First-principles data

Compound  Space group  System  measured  Theory  Remark  Result
MgMnGe  -  (100)-cut slab, thickness ~8 Å, In replacing the outermost Mg atoms  -  DFT (r2SCAN)  -  mean density of states in a window of roughly ±0.2 eV centred on EF 0.498 states/eV per atom; spin polarization near the Fermi level -11.31 %; maximum spin magnetic moment on a single atom 3.455 μ_B
Cs2WOBr2Cl3  Fmm2  -  -  DFT-PBEsol  -  calculated band gap 0.00 eV
Pt2Al3  P-3m1  platinum-site tantalum (Ta(Pt)), on 1 of 18 sublattice sites  -  DFT-PBEsol  -  mean density of states in a window of roughly ±0.4 eV centred on EF 0.289 states/eV per atom
Hf2PtNiSi2  R3m  (11-20) surface, 10.4 Å film  -  DFT (r2SCAN)  -  average nearest-neighbor distance 2.453 angstrom; extent of the slab's atomic coordinates along the surface normal 8.558 angstrom; smallest interatomic separation 2.325 angstrom
SrIr2In2  P4/nmm  -  -  DFT (r2SCAN)  -  a-axis lattice constant 4.565 angstrom; c 10.83 angstrom
hexagonal TaB2  -  tantalum-site aluminum (Al(Ta)), 5.56% Al-doped  -  HISS  -  mean density of states in a window of roughly ±0.4 eV centred on EF 0.260 states/eV per atom
Mg13Ag2  P-1  Cd substituting for Ag, 1 in 6  -  DFT (LDA)  -  mean density of states in a window of roughly ±0.4 eV centred on EF 0.362 states/eV per atom
Sr2Cu(1 0 1) surface  I4/mcm  10.3 Å thick film  -  DFT (r2SCAN)  -  mean density of states in a window of roughly ±0.2 eV centred on EF 0.825 states/eV per atom
CaPtPdGa5  Imm2  -  -  DFT (r2SCAN)  -  volume per atom 18.1 Å³/atom
ordered Hg0.5Zn0.5Se0.25Te0.75  R3m  selenium-site chlorine (Cl(Se)), on 1 of 4 sublattice sites  -  r2SCAN+SOC  doubtful: it includes the strain energy of another functional's geometry  energy of substitution 0.37 eV
Sr2Zn3O5  -  (010)-cut slab, ~8 Å thick, indexed on the ordered crystal's axes  -  vdW-DF-cx  -  E_vac − E_VBM 4.24 eV
ordered LaTe0.5Se0.25S0.25  P2/m  -  -  hybrid DFT (HSE06)  -  volume per atom 30.1 Å³/atom
Mn2CoSn  F-43m  -  -  DFT (LDA)  doubtful  calculated band gap 0.00 eV
LiAlP2S6  -  atomically thin sheet  -  MS0  -  calculated maximum bandgap in the neighbourhood of the Fermi energy 3.606 eV; calculated gap between the highest occupied and lowest unoccupied levels 3.606 eV
Ba2LaAg6(10-10) surface  P6/mmm  14.4 Å thick film  -  DFT (r2SCAN)  -  mean density of states in a window of roughly ±0.2 eV centred on EF 0.631 states/eV per atom
LaTiO3(1 0 0) surface  C2/m  13.1 Å thick film  -  OFR2  -  vacuum work function 1.65 eV
Sr2Ga3  Cmcm  -  -  DFT-PBEsol  -  calculated band gap 0.00 eV
SrCaGe  P4/nmm  (100) surface, 12.2 Å film  -  LAK  -  E_vac − E_VBM 2.96 eV
WTi7Si5Ge3  Pm  neutral titanium vacancy (V(Ti)) (site 6 of 7), periodic cell with 32 atoms  -  DFT-PBEsol  -  mean density of states in a window of roughly ±0.4 eV centred on EF 0.658 states/eV per atom
antifluorite Mg2Ge  Fm-3m  V substituting for Mg, 1 in 32  -  HLE16  -  calculated gap between the highest occupied and lowest unoccupied levels 0.000 eV
LaPt  Cmcm  neutral La-on-Pt antisite, 24-atom cell  -  DFT (r2SCAN)  -  average outward displacement of the defect's nearest neighbors 0.115 angstrom; largest displacement of a host atom 0.278 angstrom
Ba3CaTe4  P2/c  neutral Ar interstitial, 32-atom cell, from the pure elements  -  SOGGA11  doubtful: it includes the strain energy of another functional's geometry  formation energy E_f 3.05 eV
In3As2Sb  P6_3mc  arsenic-site silicon (Si(As)) (site 1 of 2), on 1 of 12 sublattice sites  -  DFT-PBEsol  -  calculated gap between the highest occupied and lowest unoccupied levels 0.000 eV
TeO3  C2/m  atomically thin sheet, 3-layer-thick film  bulk TeO3 (R-3c): band gap 3.1 eV (reanalysis of a published diffuse reflectance spectrum)  TASK  -  calculated band gap 3.82 eV